Computed values

## TiTaGe2Si2 (F222)
PET-OMat-S (machine-learned potential) results
volume: 15.4 Å³ per atom

## NaInO2 (R-3m)
PBEsol results
volume: 12.4 Å³ per atom

## Li2SnI4 (P-1), ordered P-1 structure
PET-OMAD-S+D3(BJ) (machine-learned potential) results
volume: 29.6 Å³ per atom

## Bi2Se3O10 (C2/c)
PBEsol results
volume: 14.7 Å³ per atom
observed: volume = 14.59 Å³/atom (173 K, diffraction)

## C24H12B2N4S4 (P-1)
rVV10 results
volume: 12.1 Å³ per atom
observed: volume = 12.53 Å³/atom (173 K, diffraction)

## Hg2Mg3S4Se (I-4m2)
PET-MAD-S 1.6 (machine-learned potential) results
volume: 24.7 Å³ per atom

## Sr2SH2 (P-3m1)
PET-MAD-S 1.6 (machine-learned potential) results
volume: 21.0 Å³ per atom

## Cs2LiVI6 (P-3m1)
PBEsol results
volume: 37.5 Å³ per atom

## ZrAgAl (P-62m)
PET-MAD-S 1.6 (machine-learned potential) results
volume: 18.7 Å³ per atom

## ordered BaTe0.5Se0.5 (P4/mmm)
r2SCAN results
volume: 35.0 Å³ per atom

## Sc2TeN (P4/mmm)
r2SCAN results
volume: 19.1 Å³ per atom

## CS2 (Pa-3), at 2 GPa
LDA results
volume: 19.9 Å³ per atom

## VCo2Pt (P4/mmm)
PBEsol results
volume: 11.8 Å³ per atom

## PtPdSi (Amm2)
PET-OMat-S (machine-learned potential) results
volume: 14.6 Å³ per atom

## Sr3SnS4 (Pm-3m)
PET-MAD-S 1.6 (machine-learned potential) results
volume: 26.9 Å³ per atom

## W3Pd2 (I4/mmm), +3% equibiaxial strain in (110)
HSE06 results
volume: 15.3 Å³ per atom

## ScHfAu4Si2 (Amm2)
vdW-DF3-opt2 results
volume: 17.4 Å³ per atom

## MgCd2HgS4 (I-42m), +1.6% uniaxial strain along [100]
r2SCAN results
volume: 24.9 Å³ per atom

## Ti2P2O9 (P2_1/c)
r2SCAN results
volume: 15.1 Å³ per atom
observed: Ti2P2O9 (P-1): volume = 14.88 Å³/atom (diffraction)

## Lu2Ni2O7 (Fd-3m)
PBEsol results
volume: 10.3 Å³ per atom

## CBr2Se4 (Pna21)
HSE06+D3 results
volume: 28.8 Å³ per atom
observed: volume = 26.82 Å³/atom (diffraction)

## W3GaC2 (P63/mmc)
PET-OMAD-S (machine-learned potential) results
volume: 12.2 Å³ per atom

## FeRu2Rh (I-4m2)
LDA results
remark: not the ground state; doubtful
volume: 12.4 Å³ per atom

## CaLa2Ni4Ga2 (C2/m)
PBEsol results
volume: 18.7 Å³ per atom